First-principles data

| Compound | Space group | Theory | Remark | Result | expt. |
|---|---|---|---|---|---|
| NiO₄Te | P2/c | r²SCAN | - | largest atomic magnetic moment 1.65 Bohr magnetons; magnetic polarization J 0.00 T; lowest energy among non-FM spin configurations, referenced to FM -17 meV per magnetic atom | - |
| PrScSi | I4/mmm | r²SCAN | 4f moments left out | largest atomic magnetic moment 0.25 Bohr magnetons; magnetic polarization J 0.16 T; absolute value of the spin polarization at EF 50 %; lowest energy among non-FM spin configurations, referenced to FM 12 meV per magnetic atom | - |
| Ag₂CoCuO₄ | P2/m | r2SCAN+U+rVV10 | - | largest atomic magnetic moment 0.94 Bohr magnetons; magnetic polarization J 0.00 T; lowest energy among non-FM spin configurations, referenced to FM -37 meV per magnetic atom | - |
| FeO₅SbSr | Pbam | r²SCAN | - | largest atomic magnetic moment 3.82 Bohr magnetons; magnetic polarization J 0.00 T; lowest energy among non-FM spin configurations, referenced to FM -8 meV per magnetic atom | - |
| CuF₆V | P1̄ | r²SCAN | - | largest atomic magnetic moment 0.75 Bohr magnetons; magnetic polarization J 0.00 T; lowest energy among non-FM spin configurations, referenced to FM -38 meV per magnetic atom | - |
| perovskite MnVO3 | Pnma | r²SCAN | the magnetic order is undecided | largest atomic magnetic moment 4.01 Bohr magnetons; magnetic polarization J 1.43 T; lowest energy among non-FM spin configurations, referenced to FM 1 meV per magnetic atom | - |
| La₃NSi | Pnma | r²SCAN | - | largest atomic magnetic moment 0.07 Bohr magnetons; magnetic polarization J 0.06 T; absolute value of the spin polarization at EF 6 % | - |
| In₅NiPu | P4/mmm | r²SCAN | - | largest atomic magnetic moment 5.26 Bohr magnetons; magnetic polarization J 0.00 T; absolute value of the spin polarization at EF 0.00 %; lowest energy among non-FM spin configurations, referenced to FM -138 meV per magnetic atom | - |
| CoK₅O₂Se | P4/mmm | r2SCAN+rVV10 | - | largest atomic magnetic moment 1.68 Bohr magnetons; magnetic polarization J 0.00 T; lowest energy among non-FM spin configurations, referenced to FM -5 meV per magnetic atom | - |
| MnO₄SnZn | P4₁22 | r²SCAN | - | largest atomic magnetic moment 4.11 Bohr magnetons; magnetic polarization J 0.00 T; lowest energy among non-FM spin configurations, referenced to FM -52 meV per magnetic atom | - |
| AlSnV₄ | P3m1 | r²SCAN | - | largest atomic magnetic moment 2.01 Bohr magnetons; magnetic polarization J 0.18 T; absolute value of the spin polarization at EF 45 % | - |
| nickel niobate | P4₂/mnm | r2SCAN+U | - | largest atomic magnetic moment 1.70 Bohr magnetons; magnetic polarization J 0.00 T; lowest energy among non-FM spin configurations, referenced to FM -4 meV per magnetic atom | - |
| CrF₅K₂O | Cmcm | r2SCAN+U | the magnetic order is undecided | largest atomic magnetic moment 0.90 Bohr magnetons; magnetic polarization J 0.00 T; lowest energy among non-FM spin configurations, referenced to FM 0.0 meV per magnetic atom | - |
| Mn4Ta2O9 | P-3c1 | r²SCAN | - | largest atomic magnetic moment 4.14 Bohr magnetons; magnetic polarization J 0.00 T; lowest energy among non-FM spin configurations, referenced to FM -66 meV per magnetic atom | ordered moment 4.8 μB (trigonal corundum-derived, for Mn, 1 K, powder neutron diffraction) |
| IrO₁₂Y₆ | R3̄ | r²SCAN | - | largest atomic magnetic moment 1.22 Bohr magnetons; magnetic polarization J 0.00 T; lowest energy among non-FM spin configurations, referenced to FM -2 meV per magnetic atom | - |
| cubic Laves phase Co₂Ti | - | r²SCAN | - | largest atomic magnetic moment 1.54 Bohr magnetons; magnetic polarization J 0.64 T; absolute value of the spin polarization at EF 18 % | - |
| iron(II) titanate | Cc | r2SCAN+U | - | largest atomic magnetic moment 3.40 Bohr magnetons; magnetic polarization J 0.00 T; lowest energy among non-FM spin configurations, referenced to FM -22 meV per magnetic atom | FeTiO3 (ilmenite, R-3): ordered moment 4 μB (for Fe) |
| MgFe2O4 | Fd-3m | r2SCAN+U | - | largest atomic magnetic moment 4.03 Bohr magnetons; magnetic polarization J 0.00 T; lowest energy among non-FM spin configurations, referenced to FM -2 meV per magnetic atom | ordered moment 2.48 μB (spinel, for Fe, Fe3+ on octahedral B site, 14 mol% Mg on A sites, neutron diffraction), saturation magnetisation 0.138 T (spinel, 298 K) |
| Pd₃Yb | Pm3̄m | r²SCAN | the magnetic order is undecided | largest atomic magnetic moment 0.62 Bohr magnetons; magnetic polarization J 0.00 T; absolute value of the spin polarization at EF 0.00 %; lowest energy among non-FM spin configurations, referenced to FM -2 meV per magnetic atom | - |
| As₃Fe₄Ge | Pm | r²SCAN | - | largest atomic magnetic moment 2.16 Bohr magnetons; magnetic polarization J 0.00 T; absolute value of the spin polarization at EF 0.00 %; lowest energy among non-FM spin configurations, referenced to FM -68 meV per magnetic atom | - |
| Cd₃CoFe₈O₁₆ | P4̄m2 | r2SCAN+U | - | largest atomic magnetic moment 4.01 Bohr magnetons; magnetic polarization J 0.00 T; lowest energy among non-FM spin configurations, referenced to FM -35 meV per magnetic atom | - |
| GeMoO₄ | I4₁md | r2SCANh | the magnetic order is undecided | largest atomic magnetic moment 1.09 Bohr magnetons; magnetic polarization J 0.38 T; lowest energy among non-FM spin configurations, referenced to FM 5 meV per magnetic atom | - |
| CaMn₂O₄ | Pbcn | r2SCAN+U | - | largest atomic magnetic moment 3.26 Bohr magnetons; magnetic polarization J 0.00 T; lowest energy among non-FM spin configurations, referenced to FM -67 meV per magnetic atom | CaMn2O4 (orthorhombic, Pbcm): ordered moment 3.6 μB (for Mn, 4.2 K) |
| Y₅Zn₂ | C2/c | r²SCAN | the magnetic order is undecided | largest atomic magnetic moment 0.06 Bohr magnetons; magnetic polarization J 0.03 T; absolute value of the spin polarization at EF 36 %; lowest energy among non-FM spin configurations, referenced to FM 1 meV per magnetic atom | - |